Calculated properties

* C10H8P3O6V in C2: RS-DDH theoretical lowest direct bandgap 1.432 eV
* La2ScInO6 in P21/c: GW (G₀W₀@r²SCAN) theoretical lowest direct bandgap 5.455 eV
* lead zinc sulfide (Pb3ZnS4) in P-43m: DFT-r2SCAN theoretical lowest direct bandgap 1.504 eV
* silver yttrium fluoride (AgYF4) in P4/mmm: RS-DDH theoretical lowest direct bandgap 6.617 eV, median energy of optical transitions 16.02 eV
* Ga3O14SbSi2Sr3 in P321: DFT-HSE06 theoretical lowest direct bandgap 5.578 eV, median energy of optical transitions 12.61 eV
* AlGa3Sn4O14 in P1, on the lattice of AlGa3Ge4O14: DFT-r2SCAN (remark: doubtful: a control may not isolate what it is meant to, or may not be quite as described) theoretical lowest direct bandgap 1.886 eV
* magnesium cadmium zinc telluride (MgCd2Zn4Te7) in R3m, +0.75% biaxial strain in the (0001) plane: DFT-HSE06 theoretical lowest direct bandgap 1.758 eV
* strontium titanium oxide (SrTi3O7) in P21/m: GW (G₀W₀@HSE06) theoretical lowest direct bandgap 5.119 eV
* ordered Mg0.6Hg0.4Se in I-4m2, +1.5% biaxial strain in the (001) plane, other dimensions held: DFT-PBEsol theoretical lowest direct bandgap 0.524 eV
* lanthanum yttrium copper oxide (LaYCu2O4) in P-3m1: DFT-HSE06 theoretical lowest direct bandgap 4.027 eV, Voigt–Reuss–Hill shear modulus 32.00 GPa, isotropic Young's modulus in the Voigt–Reuss–Hill (VRH) scheme 87.93 GPa, elastic constant C11 173.7 GPa, elastic constant C12 70.47 GPa, elastic constant C13 82.60 GPa
* SrSbS4 in P-1, +3% biaxial strain in the (001) plane: r²SCANh theoretical lowest direct bandgap 1.954 eV
* CuAg3Mo2Te8 in F222, +2% biaxial strain in the (010) plane: CAM-B3LYP theoretical lowest direct bandgap 3.059 eV
* Mg2CdZnTe4 in Cm: DFT-HSE06 theoretical lowest direct bandgap 2.371 eV
* Ag4Ge2HgS7 in Cc: B1WC theoretical lowest direct bandgap 1.602 eV
* lanthanum scandium oxide (LaScO3) in R-3c, on the lattice of LaAlO3: DFT-HSE06 theoretical lowest direct bandgap 6.260 eV; vs experiment: unstrained LaScO3 (Pnma): band gap = 6.0 eV (onset of optical conductivity)
* C4H3N3 in Pc, at 6 GPa: HSE06+D3(BJ) theoretical lowest direct bandgap 5.435 eV
* hafnium tin nitride (HfSn5N8) in R-3m: AM05 theoretical lowest direct bandgap 0.786 eV
* Ge2O7Sr3 in I4/mmm: DFT-HSE06 theoretical lowest direct bandgap 3.996 eV
* Bi2OS2 in P4/nmm, at 2 GPa: HSE06+D3(BJ) theoretical lowest direct bandgap 1.285 eV; vs experiment: Bi2OS2 (tetragonal layered, CeOBiS2 type, P4/nmm) at ambient pressure: band gap = 0.99 eV (powder, diffuse reflectance)
* CSi5 in C222: PBEsol0 theoretical lowest direct bandgap 0.963 eV
* beta-BiNbO4, +0.5% biaxial strain in the (010) plane: DFT-HSE06 theoretical lowest direct bandgap 3.881 eV; vs experiment: BiNbO4 (P-1): optical gap = 3.36 eV (at an unstated temperature, by diffuse reflectance, on a polycrystal)
* ScAlO3 perovskite in Pnma: DFT-r2SCAN theoretical lowest direct bandgap 5.342 eV
* Ca2PbO3 in P-3m1: DFT-HSE06 theoretical lowest direct bandgap 3.209 eV, harmonic average of the effective mass of holes over crystal directions 0.742 m0
* lithium silver fluoride (Li2AgF3) in P-3m1, at 4.5 GPa: r²SCANh theoretical lowest direct bandgap 3.934 eV, median energy of optical transitions 12.10 eV
* C4H8N10O8 in P-1, at 2 GPa: HSE06+D3(BJ) (remark: doubtful: the cell isn't fully relaxed) theoretical lowest direct bandgap 3.884 eV, harmonic average of the effective mass of holes over crystal directions 5.861 m0
* F2O3Te2 in P-1, +2.4% uniaxial strain along [100]: HSE06+D3(BJ) theoretical lowest direct bandgap 4.803 eV, median energy of optical transitions 8.367 eV
* C4O6 in P21/c: DD-RSH-CAM+SOC theoretical lowest direct bandgap 7.163 eV, median energy of optical transitions 14.78 eV
* Tl2O2ClBr in Pmm2: QSGW theoretical lowest direct bandgap 2.847 eV
* C2H8ClN5O in P-1: HSE06+D3(BJ) theoretical lowest direct bandgap 5.987 eV
* GeS4Se6Sn4 in P3m1, +3.6% uniaxial strain along [0001]: PBE0 (remark: doubtful: the run may have ended in a false, metastable or unconverged electronic or spin state) theoretical lowest direct bandgap 1.810 eV
* normal spinel Al2MgO4, -1.5% uniaxial strain along [111]: DSH theoretical lowest direct bandgap 9.041 eV, median energy of optical transitions 16.96 eV
* O5PV in P42/mbc, +2% uniaxial strain along [001], other dimensions held: DFT-HSE06 theoretical lowest direct bandgap 3.348 eV, harmonic average of the effective mass of holes over crystal directions 4.321 m0